With GLLB-SC, we obtain for InGaO3 (R3c) (under biaxial strain of +3% in the (0001) plane) a direction-averaged hole mass mh (harmonic mean) of 2.052 m₀.
Calculations on a two-dimensional structure of ordered MnSe0.75Te0.25 with DFT-PBEsol yield a density of states within about 0.2 eV of the Fermi energy of 0.504 states/eV per atom, a spin polarisation near the Fermi level of 37.66 % and a largest on-site spin moment of 1.553 μ_B.
With DFT-PBEsol, we obtain for RhPd (P4/mmm) a density of states within about 0.2 eV of the Fermi energy of 1.780 states/eV per atom and a mean Fermi speed of 3.520 10⁵ m/s.
With PET-MAD-S 1.6+D3(BJ) (machine-learned potential), we obtain for ordered InTe0.125S0.125Se0.75 (Cm) (under biaxial strain of +1.6% in the (100) plane) an atomic volume of 30.2 Å³/atom.
With DFT-r2SCAN, we obtain for orthorhombic Ca2Si (Pnma) (-1% uniaxial strain along [010]) (remark: without LO-TO splitting) a highest-frequency Γ mode without LO–TO splitting of 271 cm-1.
With GLLB-SC, we obtain for ordered W0.5Mo0.5SSe (P3m1) an electron band mass of 0.58 m₀.
Calculations on HgZnCrO4 (P4_322) with PBE+U yield a cell parameter a of 6.260 Å and a unit-cell parameter c of 8.873 Å.
Calculations on Al4AsN3 (P-43m) with DFT-PBEsol yield an atomic volume of 13.2 Å³/atom.
In the lab, La2Ti2O7 (P21) shows a volume of 12.65 Å³/atom (diffraction). With DFT-PBEsol, we obtain for pyrochlore lanthanum dititanate (Fd-3m) an atomic volume of 12.7 Å³/atom.
With MACE-MPA-0 (machine-learned potential), we obtain for TiNbN2 (P4/mmm) (uniaxial strain ε = -2% along [100]) an atomic volume of 10.2 Å³/atom.
With DFT (LDA), we obtain for Ag2CuIn3Sn2 (Pm) a density of states within about 0.2 eV of the Fermi energy of 0.392 states/eV per atom.
In the lab, Ga0.5Al1.5O3 (alloy, R-3c) shows a band gap of 7.88 eV (film, XPS energy-loss onset). With DFT-r2SCAN, we obtain for ordered Ga0.5Al1.5O3 (R3) a calculated energy band gap of 5.77 eV.
Calculations on hexagonal diamond silicon (uniaxial strain ε = +1.2% along [1-100]) with DFT-PBE yield a lowest q = 0 optical phonon frequency ν_opt (minus sign if imaginary) of 101.5 cm-1.
With PBE+D3, we obtain for Al3PAsSb (P3m1) a calculated energy band gap of 0.62 eV.
With PET-OMAD-S+D3(BJ) (machine-learned potential), we obtain for Hf3Se2S4 (P-1) a bulk modulus K of 45 GPa.
Calculations on Hg2PCl (R3m) with PBE+D3(BJ) yield a density of states within about 0.2 eV of the Fermi energy of 0.160 states/eV per atom and a mean Fermi speed of 3.668 10⁵ m/s.
In experiments on BN (F-43m), the volume is 5.91 Å³/atom (diffraction). With non-SCC DFTB (tight binding), we obtain for boron nitride (P6_3/mmc) an atomic volume of 7.5 Å³/atom.
Calculations on cubic perovskite CsCdF3 (Pm-3m) (+2% biaxial strain in the (001) plane) with DFT (LDA) yield a calculated energy band gap of 2.84 eV.
When ZnSe (F-43m) is measured, the volume is 22.76 Å³/atom (diffraction). With PET-OMat-S (machine-learned potential), we obtain for 6H-zinc(II) selenide an atomic volume of 23.6 Å³/atom.
With DFT-PBE, we obtain for ordered ScIn0.5Ga0.5O3 (Cm) (+1.5% [010] uniaxial strain, lateral dimensions fixed) a mean nearest-neighbour distance of 1.994 Å, a shortest bond length from In to its first coordination sphere of 2.049 Å and a maximum first-shell bond length around indium of 2.306 Å.
Calculations on Ti2InC (P6_3/mmc) (uniaxial strain ε = +1.5% along [11-20]) with PET-MAD-S 1.6 (machine-learned potential) yield a total energy per atom referenced to zero strain of 2.345 meV/atom and a uniaxial stress σ (positive in tension) of 3.379 GPa.
With DFT-PBE, we obtain for VSi5C6 (P3m1) (non-spin-polarized) (remark: doubtful: it includes the strain energy of another functional's geometry) an energy difference E − EFM (reference initialized as FM) of 18.37 meV per V atom.
With DFT-PBE, we obtain for Cs2TaNbO6 (Pmm2) (-3.6% biaxial strain in the (001) plane, other dimensions held) (remark: doubtful) a direction-averaged hole mass mh (harmonic mean) of 1.547 m₀.
Calculations on cesium hexachlorogermanate (Fm-3m) (under biaxial strain of -2.25% in the (001) plane) with DFT-PBEsol yield a total energy per atom referenced to zero strain of 2.204 meV/atom and a mean in-plane stress σ∥ (positive = tensile) of -0.486 GPa.
Calculations on MgInAlO4 (Imma) with DFT-PBEsol yield a cell parameter a of 5.926 Å, a b-axis lattice constant of 6.129 Å, a unit-cell parameter c of 8.615 Å, a density ρ of 4.885 g/cm^3, a mean nearest-neighbour distance of 1.977 Å and a shortest bond length from Al to its first coordination sphere of 1.918 Å.
With HSE06@PBE, we obtain for Ga3Al3P5As (P3m1) a calculated minimum direct band gap of 2.216 eV.
Calculations on Al3PAs2 (P3m1) (at 1 GPa) with PBE0 yield a calculated minimum direct band gap of 3.733 eV.
Calculations on lanthanum oxychloride (P4/nmm) with DFT (LDA) yield a calculated minimum direct band gap of 3.856 eV.
Experimentally, SiO2 (amorphous, fused silica) has a band gap of 9.0 eV (298 K). Calculations on silicon dioxide (Ima2) with HSEsol yield a calculated energy band gap of 7.46 eV.
With DFT-PBE, we obtain for ordered K0.5Li0.5Ta0.5Nb0.5O3 (R3) a calculated energy band gap of 2.89 eV.
With DFT-PBEsol, we obtain for In5Al2Sb7 (R3m) a calculated energy band gap of 0.00 eV.
Calculations on Tl2FeCrF7 (Imma) with DFT-r2SCAN yield a largest on-site spin moment of 3.750 μ_B.